| formula | symmetry | system | theory | result | measured |
|---|---|---|---|---|---|
| β-PbO | Pbcm | - | HSE06 hybrid DFT | calculated min. direct gap 3.231 eV; median of the optical transition energies 6.176 eV | PbO (P4/nmm): smallest direct gap = 2.84 eV (300 K, optical absorption) |
| H4Hg2N2BrCl | Pmm2 | -1.2% (001) biaxial strain | DD-r2SCANH | calculated min. direct gap 4.661 eV | - |
| C6Al2Cl10N2S4 | P-1 | - | DFT-LDA | calculated min. direct gap 0.836 eV | - |
| Pb2Zn4SSe5 | Cm | using the Cd2Zn4SSe5 cell parameters | HSE06 hybrid DFT | calculated min. direct gap 2.031 eV | - |
| KBiCl6 | R-3m | - | evGW@r2SCAN | calculated min. direct gap 3.970 eV | - |
| BaSrZrS4 | P21/m | using the BaSrTiS4 cell parameters | HSE06 hybrid DFT | calculated min. direct gap 3.233 eV | - |
| C2Cl4N3P | Cmcm | - | r2SCAN+rVV10 | calculated min. direct gap 3.944 eV | - |
| Cd5ZnSe4Te2 | P3m1 | - | TPSSh | calculated min. direct gap 0.763 eV | - |
| distorted-rutile NbO2 | I41/a | +0.5% (001) biaxial strain | HSE06 hybrid DFT | calculated min. direct gap 1.585 eV; strain energy per atom 0.634 meV per atom; ⟨σ∥⟩ (tension positive) 1.794 GPa | - |
| Li2CaMgBr6 | R3 | using the Li2CaMgCl6 cell parameters | DD-RSH-CAM | calculated min. direct gap 7.423 eV | - |
| SrSb4O6Br2 | I4/mmm | +1.5% (001) biaxial strain | HSE06+D3 | calculated min. direct gap 1.459 eV; strain energy per atom 4.757 meV per atom; ⟨σ∥⟩ (tension positive) 2.846 GPa | - |
| Ag3CuS2 | I41/a | - | PBEsol+D3(BJ) | calculated min. direct gap 1.048 eV | Ag3CuS2 (tetragonal, I41/amd): band gap = 1.05 eV (298 K, direct, approximate value) |
| Cd6ZnS2Se5 | R3m | - | MS0 | calculated min. direct gap 1.071 eV | - |
| wurtzite BeO | P63mc | - | r2SCAN meta-GGA | calculated min. direct gap 8.523 eV | band gap = 10.6 eV |
| RbInBiH | P3m1 | using the RbGaBiH cell parameters | HSEsol | calculated min. direct gap 0.944 eV | - |
| HgZn4S2Te3 | Cm | -0.75% (001) biaxial strain | DFT (PBEsol) | calculated min. direct gap 0.548 eV | - |
| C11H17NO3 | P1 | - | DD-RSH-CAM | calculated min. direct gap 7.888 eV | - |
| SiC | P3m1 | -1% (11-20) biaxial strain | r2SCAN50 | calculated min. direct gap 6.609 eV | unstrained SiC (cubic, F-43m): smallest direct gap = 6.0 eV (300 K) |
| SrCl2 | Pnnm | using the CaCl2 cell parameters | r2SCAN meta-GGA | calculated min. direct gap 6.222 eV | unstrained SrCl2 (Fm-3m): band gap = 7.5 eV |
| CsRbO2 | C2/c | - | sX-LDA | calculated min. direct gap 3.113 eV | - |
| InSbS2 | R3m | - | HSE06 hybrid DFT | calculated min. direct gap 0.869 eV; hole eff. mass (directional harmonic avg.) 0.503 mₑ | - |
| C6H10INO2 | P-1 | - | r2SCAN+rVV10 | calculated min. direct gap 3.975 eV | - |
| SiH8 | I-4m2 | pressure: 2 GPa | GW (G0W0@r2SCAN) | calculated min. direct gap 10.56 eV | - |
| C7H12Cl6N6O6 | C2 | at 2 GPa | r2SCAN0 | calculated min. direct gap 6.319 eV | - |